G0W0+BSE gives monoclinic C6H8N2 [P21/c, monoclinic] a binding energy of the lowest Q = 0 exciton of 2.580 eV and a refractive index n at 589 nm with electron-hole interaction of 1.721.
HSE predicts that orthorhombic MgPb3Se2Te2 [Cmmm, orthorhombic] has a computed electronic band gap of 0.73 eV.
r²SCAN predicts that monoclinic ZrGa2F8 [C2/m, monoclinic] has a harmonic mean of the directional hole effective masses of 1.797 m0.
HSE predicts that Pd2Cd [C2/m] has an average volume per atom of 16.4 Å³ per atom.
HSEsol gives tetragonal Nb7Mo [I4/mmm, tetragonal] a DOS within ~0.2 eV of E_F of 0.991 states/eV per atom, an elastic stiffness c13 of 154.2 GPa and an elastic stiffness c33 of 298.4 GPa.
GGA-PBEsol predicts that tetragonal In2GeS4 [I-4m2, tetragonal] has a DOS within ~0.2 eV of E_F of 0.170 states/eV per atom.
r2SCAN0 gives 2H-CuGaO2 (ε_[0001] = +2%, uniaxial) a computed minimum direct band gap of 4.725 eV. When unstrained CuGaO2 (Pna21) is measured, the band gap is 1.47 eV (powder, diffuse reflectance absorption edge).
HSE gives Sr4Mg4SnGe3 [Pm] (remark: doubtful: it includes the strain energy of another functional's geometry) an enthalpy of formation of -0.59 eV/atom.
BEEF-vdW predicts that Ti2CrIr2CuGa2 [Fmm2] has a net magnetization of 0.14 μ_B/atom.
GGA-PBEsol gives HfAu4Hg [C2/m] a theoretical density of 17.69 g cm⁻³, an average nearest-neighbor distance of 2.859 Å, a lattice parameter a of 9.238 Å, a cell length b of 3.690 Å, a c-axis lattice parameter of 6.821 Å and a β (conventional cell) of 109.6 °.
GGA-PBEsol gives Pb2Se3 [C2/c] an average volume per atom of 27.0 Å³ per atom.
HSE gives trigonal TlAlW2O8 [P-3m1, trigonal] (remark: doubtful: two programs disagree under PBEsol) an optical extinction coefficient at a wavelength of 193 nm of 0.157.
HSE06+BSE predicts that tetragonal Tl2NbO3F [I4mm, tetragonal] has a binding energy of the lowest Q = 0 exciton of 0.422 eV, an E_opt (first bright exciton) of 3.454 eV and a refractive index n at 589 nm with electron-hole interaction of 2.416.
PET-OMat-S (machine-learned potential) predicts that orthorhombic Gd2Ni8SnGe [Immm, orthorhombic] has a frequency of the lowest Γ-point optical mode (negative values denote imaginary frequencies) of 72.82 1/cm.
MACE-MPA-0 (machine-learned potential) gives trigonal MgYRh2Ge2 [P-3m1, trigonal] an average volume per atom of 17.9 Å³ per atom.
GGA-PBEsol gives tetragonal Mg2ScZn [I4/mmm, tetragonal] a DOS within ~0.2 eV of E_F of 0.449 states/eV per atom.
GGA-PBEsol gives cubic Y4P3Bi [Pm-3m, cubic] a G_Hill of 52.55 GPa, a Hill Young's modulus E_H of 129.8 GPa, an elastic stiffness c11 of 198.8 GPa, an elastic stiffness c12 of 22.91 GPa, an elastic stiffness c44 of 36.73 GPa and a Poisson's ratio from the Hill-averaged bulk and shear moduli of 0.235.
vdW-DF2 gives tetragonal double perovskite Sr2FeNbO6 (remark: not the ground state) an average volume per atom of 13.5 Å³ per atom.
GGA-PBEsol predicts that tetragonal BaSrTi2O6 [P4/mmm, tetragonal] (keeping the BaSrZr2O6 lattice) (remark: doubtful) has a harmonic mean of the directional hole effective masses of 1.279 m0.
r²SCAN gives ZnCd5O6 [P31m] an enthalpy of formation of -1.26 eV/atom.
LAK predicts that Ga4Al3N2As5 [Imm2] has a harmonic mean of the directional hole effective masses of 0.215 m0.
HISS gives monoclinic Cr3Hf2Ta3C8 [P2/m, monoclinic] (ε_[001] = +1.5%, uniaxial) a net magnetization of 0.50 μ_B/atom.
GGA-PBEsol predicts that orthorhombic Zn3STe2 [C222, orthorhombic] has a frequency of the lowest Γ-point optical mode (negative values denote imaginary frequencies) of 39.67 1/cm.
rVV10 gives triclinic C2H8ClN5O [P-1, triclinic] (ε_[001] = -4.5%, uniaxial) (remark: doubtful: the cell isn't fully relaxed) a CBM effective mass of 3.97 m0.
DD-r2SCANH predicts that orthorhombic RbKC2O2 [Cmcm, orthorhombic] (ε_[010] = +1.5%, uniaxial) has a computed electronic band gap of 5.14 eV.
DFT-LDA gives tetragonal NdOAt [P4/nmm, tetragonal] a net magnetization of 1.00 μ_B/atom.
PBEsol+DMFT gives hexagonal Sc3RuGa3Ge2 [P-62m, hexagonal] a largest lasting magnetic moment of any d shell in the paramagnetic regime of 0.000 μ_B, a max. d-shell μ_inst of 1.438 μ_B and an effective mass enhancement of 1.020.
BEEF-vdW predicts that tetragonal Ir2Mo2Si3Ge [P4mm, tetragonal] has an enthalpy of formation of -0.18 eV/atom.
SevenNet-l3i5 (machine-learned potential) predicts that monoclinic Sc4SiGe3 [Cm, monoclinic] has a G_Hill of 37.97 GPa, a Hill Young's modulus E_H of 100.5 GPa, a Poisson's ratio from the Hill-averaged bulk and shear moduli of 0.324, a longitudinal sound speed in the polycrystalline material of 5.608 km/s, a transverse sound velocity v_t of the polycrystalline aggregate of 2.862 km/s and a θ_D from elastic constants of 357.4 K.
r²SCAN gives tetragonal Cu6TaVTe8 [P-4m2, tetragonal] a computed electronic band gap of 0.84 eV.
mBEEF gives tetragonal NbW6Mo [P4/mmm, tetragonal] a DOS within ~0.2 eV of E_F of 0.383 states/eV per atom.
r²SCAN gives orthorhombic MnFePtNi5 [Amm2, orthorhombic] a net magnetization of 1.36 μ_B/atom.